* Ag4 Ba1 S4 Sr1 in C2/m: rSCAN (remark: doubtful: it includes the strain energy of another functional's geometry) alloy formation enthalpy from the P$\bar{3}$m1 parent compounds SrAg$_{2}$S$_{2}$ and BaAg$_{2}$S$_{2}$ 6.439 meV/atom
* Cs1 F3 Li2 in I4/mmm: SevenNet-l3i5 (machine-learned potential) cell volume per atom 14.2 Å³/atom
* ilmenite-type calcium metastannate, -2% biaxial strain in the (0001) plane: r²SCAN cell volume per atom 13.1 Å³/atom; vs experiment: unstrained CaSnO3 (R-3): volume 13.29 Å³/atom (diffraction)
* Ru2 V1 Zn1 in P4/mmm: GGA-PBEsol elastic tensor component C$_{13}$ 197.3 GPa, elastic tensor component C$_{33}$ 293.9 GPa, elastic tensor component C$_{44}$ 96.72 GPa, Voigt-Reuss-Hill Poisson ratio ν$_{VRH}$ 0.331, v$_{L}$ (polycrystal) 6.028 km/s, polycrystalline transverse sound velocity 3.027 km/s